Relaxed structures from a DFT study of Cd on Ta's site in SrBi2Ta2O9 (Cmc21)

They can include metastable forms and reference structures, such as a clean host or a free molecule. Learned potentials proposed many of the starting structures, and made any amorphous part.

A periodic cell (Bi36CdO162Sr18Ta35, charge -2, atomic moments summing to 0.9 μB), relaxed in r2SCAN:
252
Lattice="12.5713 8.3291 0 12.5713 -8.3291 0 0 0 -16.6749" pbc="T T T"
Bi 7.526 -1.222 -16.304
Bi 17.605 -1.205 -16.295
Bi 4.987 1.566 -16.25
Bi 20.14 1.576 -16.268
Bi 17.589 4.34 -16.307
Bi 7.546 4.357 -16.313
O 2.229 0.114 -15.76
O 14.712 -2.609 -15.585
O 22.925 0.09 -15.551
O 14.687 2.874 -15.555
O 10.44 -2.682 -15.538
O 10.44 2.86 -15.528
O 10.868 -5.48 -15.387
O 14.21 -5.349 -15.435
O 10.874 0.059 -15.396
O 14.253 0.087 -15.385
O 10.883 5.616 -15.392
O 14.28 5.617 -15.378
O 6.268 -2.67 -15.107
O 18.866 -2.661 -15.113
O 6.264 0.086 -15.112
O 18.873 0.102 -15.099
O 6.318 2.883 -15.104
O 18.844 2.878 -15.099
O 12.434 -7.261 -14.087
O 12.565 -1.648 -14.093
O 8.622 -0.993 -14.106
O 16.518 -0.983 -14.105
O 21.17 1.813 -14.132
O 12.566 3.909 -14.101
O 8.629 4.565 -14.114
O 16.516 4.551 -14.093
Sr 12.586 -4.186 -13.952
Ta 10.469 -1.383 -14.014
Ta 14.67 -1.376 -14.016
Cd 2.174 1.401 -13.998
Sr 12.565 1.395 -13.984
Ta 23.052 1.383 -13.994
O 4.286 1.805 -14.038
Ta 10.475 4.182 -14.012
Ta 14.667 4.168 -14
Sr 12.626 6.945 -13.951
Bi 7.55 -4.352 -13.516
Bi 17.591 -4.339 -13.516
Bi 5.002 -1.57 -13.493
Bi 20.126 -1.559 -13.503
Bi 7.535 1.201 -13.527
Bi 17.598 1.213 -13.524
O 2.174 -0.377 -12.786
O 14.695 2.627 -12.794
O 10.431 -2.863 -12.747
O 14.697 -2.838 -12.741
O 22.927 -0.101 -12.733
O 10.446 2.695 -12.746
O 10.846 -5.612 -12.598
O 10.874 -0.061 -12.621
O 14.246 -0.067 -12.613
O 10.877 5.489 -12.614
O 14.148 -5.516 -12.491
O 14.262 5.368 -12.539
O 6.294 -2.871 -12.314
O 18.858 -2.851 -12.304
O 6.266 -0.092 -12.317
O 18.871 -0.089 -12.323
O 6.328 2.711 -12.31
O 18.848 2.675 -12.325
O 8.606 -4.555 -11.314
O 16.541 -4.533 -11.312
O 21.192 -1.805 -11.306
O 8.618 0.989 -11.342
O 16.515 0.99 -11.324
O 12.557 1.633 -11.304
O 12.548 7.173 -11.288
Sr 12.59 -6.952 -11.218
Ta 10.465 -4.173 -11.222
Ta 14.68 -4.197 -11.238
O 12.522 -3.868 -11.239
O 3.983 -1.85 -11.238
Ta 2.132 -1.408 -11.242
Sr 12.571 -1.389 -11.199
Ta 10.465 1.371 -11.235
Ta 14.668 1.369 -11.242
Sr 12.548 4.144 -11.179
Ta 10.474 6.925 -11.225
Bi 5.043 1.569 -10.754
Bi 7.54 -1.225 -10.739
Bi 17.604 -1.22 -10.746
Bi 20.114 1.567 -10.739
Bi 7.546 4.344 -10.749
Bi 17.593 4.341 -10.741
O 10.392 -2.687 -9.957
O 14.652 -2.651 -9.967
O 2.119 0.095 -9.988
O 23.013 0.074 -9.956
O 10.428 2.849 -9.963
O 14.681 2.864 -9.99
O 10.863 -5.501 -9.831
O 14.28 -5.46 -9.777
O 10.859 0.053 -9.838
O 14.256 0.07 -9.83
O 10.856 5.593 -9.828
O 14.213 5.578 -9.802
O 6.263 0.083 -9.554
O 6.31 -2.703 -9.535
O 18.833 -2.696 -9.539
O 18.872 0.082 -9.547
O 6.303 2.86 -9.541
O 18.845 2.852 -9.53
O 12.569 -7.193 -8.533
Ta 10.472 -6.931 -8.452
Ta 14.674 -6.932 -8.458
O 12.544 -1.63 -8.517
Ta 14.668 -1.384 -8.465
O 8.605 -0.995 -8.542
O 16.515 -1 -8.544
O 3.954 1.757 -8.546
O 21.194 1.767 -8.54
O 12.543 3.887 -8.505
Ta 14.66 4.183 -8.468
O 8.608 4.546 -8.527
O 16.515 4.537 -8.546
Sr 12.571 -4.151 -8.43
Ta 10.457 -1.38 -8.449
Sr 12.56 1.385 -8.424
Ta 10.457 4.168 -8.444
Sr 12.566 6.944 -8.431
Bi 7.539 -4.35 -7.968
Bi 17.602 -4.348 -7.968
Bi 5.025 -1.577 -7.967
Bi 20.109 -1.576 -7.965
Bi 7.535 1.202 -7.966
Bi 17.599 1.204 -7.965
O 10.436 -2.865 -7.184
O 14.678 -2.875 -7.202
O 2.112 -0.123 -7.229
O 23.025 -0.086 -7.184
O 10.421 2.683 -7.182
O 14.668 2.668 -7.209
O 10.877 -5.615 -7.057
O 10.853 -0.059 -7.056
O 14.245 -0.066 -7.056
O 10.865 5.49 -7.056
O 14.269 -5.64 -7.036
O 14.257 5.471 -7.047
O 6.295 -2.88 -6.772
O 18.836 -2.874 -6.767
O 6.258 -0.1 -6.776
O 18.871 -0.098 -6.77
O 6.299 2.681 -6.769
O 18.842 2.677 -6.764
O 8.624 -4.567 -5.767
O 16.517 -4.547 -5.775
O 12.565 -3.922 -5.754
O 3.944 -1.785 -5.779
O 21.19 -1.773 -5.773
O 8.604 0.992 -5.773
O 16.511 0.997 -5.778
O 12.565 7.18 -5.752
Ta 10.471 -4.184 -5.671
Ta 14.667 -4.182 -5.676
Sr 12.56 -1.399 -5.655
Ta 10.454 1.372 -5.669
Ta 14.662 1.374 -5.693
O 12.548 1.632 -5.75
Sr 12.565 4.147 -5.654
Ta 10.468 6.928 -5.672
Ta 14.667 6.927 -5.684
Sr 12.572 -6.956 -5.647
Bi 7.535 -1.214 -5.185
Bi 17.595 -1.21 -5.183
Bi 5.02 1.559 -5.185
Bi 20.116 1.56 -5.183
Bi 7.536 4.335 -5.181
Bi 17.602 4.327 -5.185
O 2.118 0.123 -4.484
O 10.448 -2.697 -4.415
O 14.681 -2.676 -4.439
O 23.027 0.08 -4.41
O 10.424 2.853 -4.409
O 14.672 2.863 -4.436
O 10.879 -5.498 -4.276
O 14.263 -5.484 -4.275
O 10.86 0.053 -4.281
O 14.246 0.064 -4.29
O 10.868 5.604 -4.283
O 14.265 5.619 -4.279
O 6.299 -2.696 -3.997
O 18.84 -2.683 -3.994
O 6.264 0.093 -4.001
O 18.871 0.091 -3.992
O 6.298 2.863 -3.997
O 18.845 2.859 -3.989
O 12.574 -7.197 -2.982
O 12.556 -1.632 -2.979
O 8.614 -1.01 -3.01
O 16.513 -0.995 -3.011
O 3.951 1.76 -3.01
O 21.206 1.77 -2.998
O 12.552 3.891 -3
O 16.512 4.536 -2.999
O 8.62 4.553 -2.996
Ta 10.483 -6.934 -2.884
Sr 12.58 -4.155 -2.864
Ta 10.462 -1.386 -2.894
Ta 14.663 -1.371 -2.909
Ta 2.099 1.383 -2.899
Sr 12.563 1.386 -2.877
Ta 10.471 4.175 -2.893
Ta 14.66 4.169 -2.904
Sr 12.567 6.941 -2.87
Bi 7.556 -4.35 -2.396
Bi 17.596 -4.355 -2.397
Bi 5.02 -1.584 -2.402
Bi 20.116 -1.571 -2.408
Bi 7.526 1.208 -2.4
Bi 17.608 1.212 -2.401
O 2.124 -0.184 -1.761
O 14.673 -2.865 -1.689
O 14.681 2.666 -1.658
O 10.419 -2.871 -1.646
O 23.018 -0.109 -1.649
O 10.441 2.686 -1.63
O 10.891 -5.632 -1.49
O 14.293 -5.633 -1.505
O 10.862 -0.064 -1.502
O 14.261 -0.066 -1.502
O 14.215 5.443 -1.518
O 10.885 5.48 -1.502
O 6.307 -2.887 -1.21
O 18.841 -2.874 -1.214
O 6.271 -0.121 -1.221
O 18.867 -0.109 -1.216
O 6.303 2.682 -1.214
O 18.849 2.677 -1.213
O 3.956 -1.858 -0.28
O 8.631 -4.563 -0.231
O 16.544 -4.532 -0.219
O 12.549 -3.878 -0.247
O 21.204 -1.819 -0.241
O 8.618 0.993 -0.216
O 16.514 0.999 -0.216
O 12.561 1.634 -0.2
O 12.563 7.192 -0.188
Ta 10.49 -4.182 -0.11
Ta 14.686 -4.161 -0.114
Sr 12.572 -1.385 -0.092
Ta 10.465 1.373 -0.115
Ta 14.666 1.378 -0.12
Sr 12.57 4.15 -0.081
Ta 10.481 6.937 -0.11
Ta 14.683 6.923 -0.127
Sr 12.636 -6.938 -0.009

A periodic cell (Bi36CdO162Sr18Ta35, atomic moments summing to 0.9 μB), relaxed in r2SCAN with forces of up to 0.11 eV/Å left:
252
Lattice="12.5713 8.3291 0 12.5713 -8.3291 0 0 0 -16.6749" pbc="T T T"
Bi 7.592 -1.238 -16.296
Bi 17.589 -1.194 -16.279
Bi 20.162 1.577 -16.262
Bi 17.634 4.326 -16.342
Bi 7.639 4.545 -16.311
O 2.161 0.083 -15.76
O 14.704 -2.608 -15.589
O 22.866 0.096 -15.572
O 10.429 2.873 -15.551
O 14.713 2.868 -15.555
O 10.382 -2.666 -15.549
O 10.845 -5.47 -15.385
O 14.239 -5.345 -15.437
O 10.882 0.066 -15.405
O 14.255 0.084 -15.382
O 10.914 5.623 -15.39
O 14.302 5.604 -15.407
O 6.25 0.125 -15.322
O 6.293 -2.679 -15.118
O 18.848 -2.708 -15.057
O 18.876 0.085 -15.085
O 18.833 2.878 -15.117
O 5.195 2.521 -14.983
O 12.384 -7.261 -14.094
O 12.542 -1.66 -14.099
O 16.521 -1.014 -14.084
O 8.61 -0.909 -14.132
O 4.467 1.815 -14.086
O 21.138 1.832 -14.146
O 12.578 3.91 -14.115
O 8.643 4.601 -14.136
Sr 12.595 -4.204 -13.961
Ta 10.483 -1.378 -14.022
Ta 14.665 -1.376 -14.023
Cd 2.181 1.397 -14.035
Sr 12.566 1.4 -13.997
Ta 23.039 1.379 -13.994
Ta 10.492 4.193 -14.024
Ta 14.671 4.163 -14.006
O 16.524 4.565 -14.045
Sr 12.656 6.952 -13.965
Bi 7.566 -4.367 -13.531
Bi 4.972 -1.645 -13.501
Bi 20.16 -1.478 -13.472
Bi 7.565 1.171 -13.451
Bi 17.607 1.233 -13.518
Bi 17.519 -4.062 -13.217
O 10.405 -2.857 -12.76
O 14.702 -2.837 -12.751
O 2.227 -0.34 -12.783
O 22.868 -0.107 -12.753
O 14.68 2.634 -12.793
O 10.455 2.7 -12.774
O 10.827 -5.612 -12.599
O 10.873 -0.061 -12.631
O 14.237 -0.064 -12.615
O 14.253 5.392 -12.565
O 10.888 5.494 -12.621
O 14.239 -5.521 -12.487
O 6.243 -0.08 -12.355
O 6.299 -2.868 -12.308
O 18.886 -0.043 -12.302
O 18.845 2.693 -12.33
O 6.317 2.817 -12.338
O 18.86 -2.73 -12.232
O 8.608 1.02 -11.474
O 8.596 -4.543 -11.31
O 12.531 -3.866 -11.272
O 3.98 -1.864 -11.268
O 21.195 -1.796 -11.317
Ta 2.136 -1.399 -11.256
O 16.518 1.018 -11.32
O 12.528 1.636 -11.308
O 12.547 7.2 -11.325
Sr 12.603 -6.937 -11.23
O 16.548 -4.379 -11.21
Ta 10.451 -4.17 -11.228
Ta 14.621 -4.182 -11.219
Sr 12.556 -1.379 -11.192
Ta 10.488 1.389 -11.248
Ta 14.674 1.37 -11.244
Sr 12.556 4.156 -11.192
Ta 10.493 6.934 -11.235
Bi 17.588 4.322 -10.752
Bi 7.512 -1.266 -10.735
Bi 17.601 -1.186 -10.688
Bi 5.059 1.591 -10.705
Bi 20.12 1.573 -10.738
Bi 7.607 4.375 -10.676
O 10.397 -2.678 -9.973
O 14.601 -2.617 -9.971
O 2.115 0.096 -9.992
O 23.024 0.091 -9.976
O 10.388 2.867 -9.99
O 14.663 2.872 -10.003
O 10.869 -5.484 -9.836
O 14.274 -5.445 -9.772
O 10.804 0.071 -9.849
O 14.249 0.088 -9.829
O 10.862 5.607 -9.838
O 14.211 5.588 -9.814
O 6.262 0.097 -9.581
O 6.298 -2.703 -9.547
O 18.84 -2.679 -9.509
O 18.884 0.1 -9.521
O 6.338 2.866 -9.518
O 18.847 2.859 -9.532
O 8.579 -1.013 -8.554
O 3.956 1.757 -8.586
O 12.576 -7.183 -8.54
Ta 10.477 -6.927 -8.459
Ta 14.67 -6.935 -8.456
O 12.518 -1.604 -8.52
Ta 14.653 -1.377 -8.462
O 16.505 -0.996 -8.532
O 21.198 1.776 -8.542
O 12.526 3.885 -8.524
Ta 14.658 4.189 -8.478
O 16.512 4.532 -8.547
O 8.612 4.569 -8.549
Sr 12.561 -4.142 -8.413
Ta 10.44 -1.384 -8.449
Sr 12.548 1.38 -8.421
Ta 10.475 4.173 -8.444
Sr 12.571 6.954 -8.433
Bi 7.556 -4.349 -7.982
Bi 17.612 -4.322 -7.959
Bi 5.003 -1.583 -7.964
Bi 7.544 1.205 -7.96
Bi 17.595 1.222 -7.952
Bi 20.119 -1.548 -7.938
O 10.423 -2.872 -7.197
O 14.657 -2.872 -7.211
O 2.12 -0.118 -7.231
O 23.028 -0.088 -7.2
O 10.405 2.682 -7.202
O 14.657 2.671 -7.221
O 10.876 -5.616 -7.06
O 10.825 -0.058 -7.063
O 14.231 -0.061 -7.057
O 10.862 5.492 -7.061
O 14.251 5.475 -7.058
O 14.283 -5.64 -7.036
O 6.291 -2.888 -6.794
O 18.841 -2.869 -6.759
O 6.253 -0.101 -6.791
O 18.861 -0.086 -6.755
O 6.297 2.677 -6.763
O 18.845 2.689 -6.764
O 8.616 -4.578 -5.78
O 16.522 -4.524 -5.78
O 12.557 -3.93 -5.752
O 3.946 -1.789 -5.792
O 21.19 -1.764 -5.768
O 8.594 0.992 -5.77
O 16.508 1.009 -5.784
O 12.536 1.64 -5.763
O 12.568 7.184 -5.755
Ta 10.463 -4.188 -5.669
Ta 14.671 -4.178 -5.677
Sr 12.549 -1.4 -5.659
Ta 10.454 1.376 -5.672
Ta 14.655 1.375 -5.701
Sr 12.567 4.153 -5.656
Ta 10.471 6.934 -5.675
Ta 14.668 6.927 -5.685
Sr 12.567 -6.949 -5.647
Bi 7.562 -1.224 -5.234
Bi 17.583 -1.225 -5.189
Bi 20.126 1.545 -5.185
Bi 5.043 1.555 -5.196
Bi 7.542 4.321 -5.181
Bi 17.625 4.269 -5.249
O 14.674 -2.667 -4.451
O 2.121 0.125 -4.484
O 10.428 -2.689 -4.431
O 23.02 0.086 -4.422
O 10.421 2.865 -4.424
O 14.67 2.869 -4.446
O 10.856 -5.497 -4.272
O 14.277 -5.483 -4.272
O 10.855 0.064 -4.29
O 14.241 0.072 -4.296
O 10.867 5.607 -4.288
O 14.272 5.624 -4.282
O 6.325 -2.735 -4.052
O 18.853 -2.668 -4.011
O 6.291 0.077 -4.048
O 18.877 0.064 -3.98
O 6.321 2.838 -3.994
O 18.835 2.831 -4.002
O 12.551 -7.202 -2.989
O 12.536 -1.627 -3.005
O 8.617 -0.968 -3.033
O 16.509 -1.011 -3.015
O 21.188 1.753 -3.007
O 12.565 3.897 -3.003
O 8.613 4.537 -3
O 16.516 4.538 -3.011
Ta 10.473 -6.94 -2.882
Ta 14.65 -6.946 -2.902
Sr 12.565 -4.155 -2.866
Ta 10.47 -1.386 -2.899
Ta 14.657 -1.369 -2.918
Sr 12.56 1.386 -2.881
O 3.949 1.719 -2.92
Ta 10.464 4.178 -2.899
Ta 14.653 4.158 -2.915
Sr 12.563 6.936 -2.885
Bi 5.014 -1.706 -2.547
Bi 20.087 -1.553 -2.485
Bi 7.597 1.181 -2.5
Bi 7.567 -4.39 -2.405
Bi 17.599 1.192 -2.394
Bi 17.588 -4.387 -2.349
O 2.077 -0.174 -1.757
O 10.397 -2.875 -1.661
O 14.613 -2.851 -1.696
O 22.958 -0.132 -1.657
O 14.702 2.668 -1.658
O 10.453 2.679 -1.649
O 10.87 -5.641 -1.488
O 14.255 -5.63 -1.511
O 10.88 -0.068 -1.512
O 14.257 -0.06 -1.512
O 14.222 5.448 -1.525
O 10.874 5.476 -1.506
O 6.289 -2.92 -1.262
O 6.314 -0.185 -1.345
O 18.888 -2.906 -1.234
O 18.856 -0.143 -1.225
O 6.224 2.519 -1.194
O 18.831 2.671 -1.206
O 16.516 -4.491 -0.332
O 3.992 -1.73 -0.306
O 8.638 0.949 -0.27
O 8.615 -4.582 -0.239
O 12.519 -3.881 -0.232
O 16.515 0.955 -0.205
O 12.574 1.636 -0.198
O 12.517 7.196 -0.192
Ta 10.481 -4.18 -0.109
Ta 14.683 -4.159 -0.13
O 21.208 -1.94 -0.15
Sr 12.577 -1.389 -0.102
Bi 4.931 1.067 -0.139
Ta 10.466 1.373 -0.127
Ta 14.666 1.373 -0.123
Sr 12.572 4.144 -0.093
Ta 10.529 6.946 -0.107
Ta 14.704 6.905 -0.15
Sr 12.633 -6.922 -0.009

A periodic cell (Bi36CdO162Sr18Ta35, charge +2, atomic moments summing to 0.9 μB), relaxed in r2SCAN:
252
Lattice="12.5713 8.3291 0 12.5713 -8.3291 0 0 0 -16.6749" pbc="T T T"
Bi 5.137 1.499 -16.522
Bi 7.547 -1.236 -16.292
Bi 17.566 -1.139 -16.33
Bi 20.168 1.591 -16.262
Bi 7.559 4.348 -16.314
Bi 17.611 4.333 -16.322
O 14.209 -5.458 -15.515
O 10.461 -2.701 -15.5
O 22.879 0.063 -15.517
O 10.474 2.84 -15.503
O 14.276 5.466 -15.481
O 10.849 -5.509 -15.403
O 14.706 -2.73 -15.446
O 10.908 0.043 -15.397
O 14.257 0 -15.418
O 14.693 2.745 -15.394
O 10.867 5.588 -15.406
O 2.319 -0.214 -15.311
O 6.263 0.12 -15.156
O 6.301 -2.686 -15.105
O 18.817 -2.724 -15.062
O 18.909 0.051 -15.087
O 6.221 2.859 -15.105
O 18.831 2.863 -15.1
O 8.636 -0.971 -14.153
O 16.537 -0.99 -14.125
O 21.14 1.828 -14.137
O 8.616 4.533 -14.128
O 16.54 4.524 -14.099
Sr 12.573 6.898 -14.061
O 12.39 -7.299 -14.042
Cd 14.645 -6.884 -14.042
Sr 12.552 -4.158 -14.035
O 12.582 -1.652 -14.019
Ta 10.49 -1.376 -14.008
Ta 14.692 -1.382 -13.991
Sr 12.585 1.404 -13.999
Ta 23.037 1.371 -13.997
O 12.574 3.939 -14.033
Ta 10.462 4.169 -14.02
Ta 14.687 4.174 -14.018
Bi 17.704 -4.195 -13.62
Bi 20.101 -1.512 -13.564
Bi 7.562 1.164 -13.565
Bi 7.542 -4.382 -13.546
Bi 5.007 -1.615 -13.477
Bi 17.602 1.203 -13.513
O 10.424 -2.84 -12.71
O 22.855 -0.071 -12.692
O 14.284 0.01 -12.652
O 10.472 2.711 -12.723
O 14.316 5.619 -12.704
O 10.818 -5.581 -12.61
O 14.116 -5.422 -12.589
O 14.809 -2.758 -12.604
O 10.87 -0.043 -12.622
O 14.675 2.8 -12.613
O 10.852 5.521 -12.621
O 18.877 -2.897 -12.364
O 6.361 -0.181 -12.399
O 6.166 2.558 -12.38
O 6.297 -2.897 -12.288
O 18.882 -0.107 -12.319
O 3.914 0.679 -12.321
O 18.843 2.668 -12.316
O 2.573 0.272 -12.247
O 12.676 7.278 -11.477
O 8.614 1.006 -11.356
O 12.579 -3.896 -11.262
O 3.919 -1.884 -11.287
O 16.532 0.989 -11.321
O 12.576 1.601 -11.272
Sr 12.55 4.091 -11.277
Sr 12.555 -6.908 -11.245
O 16.519 -4.735 -11.175
O 8.592 -4.538 -11.248
Ta 10.428 -4.179 -11.225
Ta 14.675 -4.196 -11.21
O 21.209 -1.781 -11.191
Sr 12.577 -1.379 -11.212
Ta 10.454 1.369 -11.232
Ta 14.673 1.371 -11.219
Ta 10.476 6.924 -11.237
Ta 14.632 6.805 -11.119
Bi 7.518 -1.231 -10.787
Bi 17.575 -1.179 -10.697
Bi 20.106 1.57 -10.744
Bi 5.099 1.731 -10.675
Bi 17.6 4.328 -10.742
Bi 7.664 4.439 -10.668
O 10.464 2.868 -9.97
O 14.661 -2.766 -9.852
O 10.473 -2.702 -9.939
O 14.283 0.007 -9.862
O 23.164 0.059 -9.937
O 14.179 5.479 -9.867
O 10.996 5.612 -9.866
O 14.222 -5.562 -9.85
O 10.886 -5.51 -9.834
O 10.846 0.05 -9.835
O 14.69 2.772 -9.845
O 2.025 -0.136 -9.741
O 6.21 0.153 -9.668
O 6.288 -2.673 -9.533
O 18.875 -2.641 -9.53
O 18.859 0.119 -9.532
O 18.846 2.86 -9.514
O 6.361 2.953 -9.51
O 3.955 1.684 -8.836
O 16.529 -1.015 -8.564
O 8.678 4.629 -8.624
Ta 14.622 -6.947 -8.455
O 12.572 -1.605 -8.489
O 8.601 -0.997 -8.513
O 21.194 1.722 -8.548
O 12.574 3.878 -8.455
Ta 10.533 4.178 -8.453
O 16.5 4.577 -8.538
O 12.622 -7.161 -8.428
Ta 10.459 -6.923 -8.45
Sr 12.582 -4.139 -8.425
Ta 10.45 -1.371 -8.444
Ta 14.667 -1.375 -8.436
Sr 12.572 1.361 -8.442
Ta 14.673 4.133 -8.395
Sr 12.561 6.973 -8.389
Bi 7.528 -4.312 -7.968
Bi 4.98 -1.583 -7.951
Bi 20.143 -1.496 -7.951
Bi 17.614 1.24 -7.952
Bi 17.65 -4.243 -7.897
Bi 7.581 1.206 -7.887
O 10.464 -2.851 -7.168
O 23.04 -0.079 -7.176
O 10.413 2.71 -7.192
O 10.866 -5.609 -7.063
O 14.403 -5.555 -7.095
O 14.69 -2.78 -7.084
O 10.868 -0.046 -7.06
O 14.286 -0.001 -7.074
O 14.722 2.756 -7.062
O 10.881 5.506 -7.057
O 14.267 5.555 -7.098
O 2.192 0.036 -7.031
O 6.282 -2.878 -6.773
O 18.894 -2.848 -6.773
O 6.259 -0.105 -6.79
O 18.877 -0.07 -6.759
O 6.297 2.681 -6.761
O 18.843 2.701 -6.755
O 8.621 -4.545 -5.759
O 3.957 -1.805 -5.78
O 8.616 1.017 -5.814
O 16.573 -4.466 -5.72
Ta 10.47 -4.182 -5.672
Ta 14.705 -4.174 -5.655
O 12.587 -3.962 -5.746
O 21.204 -1.759 -5.746
Sr 12.565 -1.419 -5.671
O 16.528 0.992 -5.706
Ta 10.489 1.382 -5.672
O 12.554 1.644 -5.748
Ta 10.485 6.935 -5.66
O 12.595 7.202 -5.739
Sr 12.595 -6.928 -5.648
Ta 2.109 -1.397 -5.649
Ta 14.683 1.358 -5.634
Sr 12.584 4.156 -5.64
Bi 7.536 -1.246 -5.206
Bi 17.601 -1.192 -5.164
Bi 5.051 1.579 -5.154
Bi 20.131 1.574 -5.173
Bi 17.603 4.318 -5.195
Bi 7.601 4.364 -5.138
O 10.464 -2.699 -4.401
O 23.052 0.081 -4.393
O 10.444 2.862 -4.402
O 14.316 -5.557 -4.317
O 10.872 -5.501 -4.278
O 14.651 -2.755 -4.317
O 2.13 -0.019 -4.262
O 14.225 0.009 -4.304
O 10.849 0.063 -4.283
O 14.677 2.78 -4.3
O 14.272 5.547 -4.313
O 10.899 5.608 -4.281
O 6.308 -2.704 -4.011
O 18.861 -2.676 -3.976
O 6.306 0.105 -4.021
O 18.883 0.1 -3.977
O 6.341 2.873 -3.971
O 18.841 2.855 -3.972
O 8.612 -0.989 -2.989
O 16.516 -1.014 -3.02
O 21.198 1.766 -2.995
O 8.638 4.562 -3.002
O 16.525 4.58 -2.968
O 12.579 -7.164 -2.941
Ta 10.481 -6.924 -2.889
Ta 14.693 -6.918 -2.864
Sr 12.582 -4.15 -2.888
O 12.543 -1.616 -2.948
Ta 10.477 -1.385 -2.892
Ta 14.668 -1.361 -2.893
Sr 12.567 1.393 -2.872
O 3.979 1.76 -2.946
O 12.57 3.9 -2.95
Ta 10.493 4.181 -2.883
Ta 14.668 4.188 -2.865
Sr 12.587 6.973 -2.875
Bi 7.597 1.167 -2.466
Bi 7.561 -4.339 -2.398
Bi 17.633 -4.299 -2.438
Bi 4.988 -1.625 -2.422
Bi 20.126 -1.542 -2.395
Bi 17.632 1.248 -2.419
O 14.285 -5.52 -1.561
O 10.425 -2.853 -1.618
O 14.647 -2.759 -1.555
O 23.03 -0.085 -1.615
O 10.459 2.705 -1.607
O 14.223 5.546 -1.55
O 10.863 -5.602 -1.498
O 2.099 0.026 -1.474
O 10.865 -0.048 -1.502
O 14.277 0 -1.535
O 14.716 2.771 -1.514
O 10.891 5.511 -1.506
O 6.318 -2.853 -1.223
O 18.869 -2.881 -1.214
O 18.866 -0.093 -1.218
O 6.247 -0.035 -1.212
O 6.331 2.676 -1.231
O 18.844 2.704 -1.207
O 16.555 -4.507 -0.255
O 3.957 -1.834 -0.319
O 8.608 -4.547 -0.196
O 12.548 -3.904 -0.189
O 21.187 -1.842 -0.202
O 8.627 0.999 -0.197
O 16.529 0.955 -0.164
O 12.588 1.625 -0.177
Sr 12.583 -6.924 -0.099
Ta 10.473 -4.181 -0.107
Ta 14.72 -4.155 -0.13
Ta 2.121 -1.401 -0.075
Sr 12.588 -1.399 -0.107
Ta 10.471 1.36 -0.112
Ta 14.668 1.362 -0.096
Sr 12.567 4.139 -0.112
Ta 10.464 6.931 -0.11
O 12.569 7.211 -0.096

A periodic cell (Bi16CdO72Sr8Ta15, charge -1), relaxed in r2SCAN with forces of up to 0.26 eV/Å left:
112
Lattice="0 0 -11.1166 0 11.1055 -5.5583 12.5713 -2.7764 0" pbc="T T T"
O 10.333 8.403 -15.532
O 1.704 8.451 -15.363
O 6.266 8.44 -15.087
O 12.551 3.917 -14.139
O 8.645 4.557 -14.08
Ta 2.088 6.988 -14.067
O 3.953 7.308 -14.081
Ta 10.505 4.164 -13.988
Sr 0.035 9.711 -13.934
Bi 5.074 4.055 -13.6
Bi 7.591 6.765 -13.469
Bi 4.971 9.475 -13.475
O 2.075 5.354 -12.934
O 2.377 10.464 -12.893
O 10.592 2.671 -12.707
O 10.317 8.197 -12.733
O 10.891 5.477 -12.589
O 1.751 2.613 -12.532
O 1.671 8.056 -12.503
O 6.315 2.699 -12.398
O 6.316 5.442 -12.332
O 6.313 8.221 -12.29
O 4.011 3.857 -11.524
Ta 2.164 4.273 -11.357
O 8.602 1.058 -11.302
O 8.639 6.485 -11.277
O 0.001 9.992 -11.346
Ta 10.432 1.341 -11.19
Sr 12.541 4.099 -11.153
Ta 10.492 6.912 -11.2
Ta 2.133 9.655 -11.209
Sr 0.066 1.403 -11.089
O 0.138 4.261 -11.132
O 3.983 9.191 -11.133
Bi 4.956 1.677 -10.915
Bi 7.471 -1.166 -10.677
Bi 7.554 4.338 -10.721
Bi 5.015 7.134 -10.695
O 2.186 0.159 -10.233
O 2.233 5.785 -10.139
O 10.459 2.85 -9.978
O 10.467 8.395 -9.945
O 10.812 0.055 -9.804
O 10.914 5.59 -9.818
O 1.611 8.385 -9.77
O 2.135 3.056 -9.722
O 6.192 2.896 -9.578
O 6.134 0.148 -9.54
O 6.31 5.636 -9.489
O 6.34 8.406 -9.518
O 3.479 2.63 -9.211
O 8.553 -0.972 -8.554
O 8.646 4.526 -8.554
O 12.396 -1.683 -8.537
O 0.003 6.569 -8.538
Ta 2.088 6.938 -8.456
O 3.957 7.304 -8.521
Ta 10.431 -1.409 -8.407
Sr 0.054 4.049 -8.36
Ta 10.494 4.146 -8.429
Sr 12.565 6.957 -8.394
Cd 2.127 1.187 -8.262
Bi 7.465 1.216 -7.993
Bi 5.063 4.179 -7.997
Bi 5.04 9.53 -7.973
Bi 7.615 6.81 -7.946
O 2.132 5.392 -7.262
O 10.42 2.659 -7.179
O 10.422 8.205 -7.2
O 10.903 5.455 -7.052
O 1.655 8.197 -7.05
O 10.81 -0.092 -7.01
O 1.598 2.742 -6.865
O 6.188 2.672 -6.854
O 6.221 -0.092 -6.761
O 6.334 8.236 -6.757
O 6.346 5.505 -6.735
O 8.574 1.003 -5.758
O 8.656 6.49 -5.788
O 12.551 7.209 -5.754
O 3.968 9.262 -5.809
Ta 10.436 1.374 -5.652
O 12.497 1.658 -5.665
O 3.981 3.823 -5.67
Ta 2.122 4.123 -5.675
Ta 2.133 9.732 -5.706
Sr 12.551 -1.364 -5.583
Sr 0.009 6.916 -5.636
Ta 10.504 6.938 -5.646
Bi 7.528 -1.195 -5.213
Bi 5.018 1.609 -5.183
Bi 7.628 4.382 -5.17
Bi 5.059 7.115 -5.204
O 2.123 0.154 -4.539
O 2.08 5.731 -4.495
O 10.359 2.849 -4.373
O 10.881 5.606 -4.258
O 10.827 0.046 -4.248
O 1.714 2.898 -4.173
O 6.255 0.091 -4.002
O 6.354 2.85 -4.02
O 6.347 5.67 -3.986
O 8.617 -1.027 -2.97
O 0.001 1.147 -2.957
O 3.967 1.766 -2.986
Ta 10.462 -1.383 -2.86
Ta 2.115 1.396 -2.896
Sr 12.551 1.376 -2.885
Bi 7.521 1.206 -2.465
O 2.148 -0.223 -1.806
O 10.882 -0.076 -1.457
O 6.255 -0.069 -1.24
